Computed values

[r2SCAN+rVV10] defect chalcopyrite zinc selenogallate(101) [I-4]: specific surface energy = 0.62 J m⁻²
[DFT-r2SCAN] monoclinic Pd6B [C2/c], temperature: 300: r2SCAN BTE 4ph share of heat-carrying phonon scattering at T = 300 K = 8.6 %, MFP below which phonons contribute 50% of κ_lat at 300 K (r²SCAN, BTE) = 9.3 nm
[DFT-r2SCAN] tetragonal Al5Fe4 [P4/m]: shear modulus of elasticity = 76 GPa, Young's modulus of elasticity = 185 GPa
[DFT-r2SCAN] NaNiO2 [C2/c]: volume per atom = 9.7 A^3/atom; vs experimental value: NaNiO2 (C2/m): volume = 9.98 Å³/atom (diffraction)
[r2SCAN+rVV10] rhombohedral ZrZn2S4 [R-3m]: volume per atom = 21.5 A^3/atom
[r2SCAN+rVV10] orthorhombic Co2La2S5 [Pnma]: density = 5.22 g/cm^3, E_hull (compound itself excluded from the hull) = 62 meV atom⁻¹, crystal binding energy relative to isolated atoms = 5.33 eV atom⁻¹
[a test of r2SCAN's magnetic order (no splitting calculated)] LiSr2FeN2 [P42/mmc] (remark: not an altermagnet): average altermagnetic splitting ⟨ΔE⟩ from HSE06 = 0.000 eV
[HSE06 with spin-orbit coupling] orthorhombic Sn2PbHg3Rb6 [Cmcm]: theoretical Eg = 0.40 eV
[DFT-r2SCAN] orthorhombic VZnN2(100) [Pna21]: specific surface energy = 1.26 J m⁻²
[r2SCAN+rVV10] trigonal Hg2SrAs2 [P-3m1]: net magnetization = 0.00 μB/atom
[DFT-r2SCAN] Ba3RuO5 [P4/ncc]: volume per atom = 18.2 A^3/atom
[DFT-r2SCAN] orthorhombic IrRe(101) [Pmma]: work function φ = 4.80 eV
[DFT-r2SCAN] monoclinic SnHfSrS5 [P21/m]: heat of formation = -1.47 eV atom⁻¹
[r2SCAN+rVV10] orthorhombic CdSrCs4Te4 [I222]: net magnetization = 0.00 μB/atom
[r2SCAN+rVV10] Cu3VS3 [C2/m]: density = 5.19 g/cm^3, crystal binding energy relative to isolated atoms = 4.32 eV atom⁻¹, electronic density of states at the Fermi level N(EF) = 0.392 per eV per atom
[OFR2] tetragonal CoFe [P4/mmm]: net magnetization = 2.10 μB/atom; vs experimental value: Fe0.5Co0.5 (Pm-3m): saturation moment per atom = 2.42 μB (magnetization)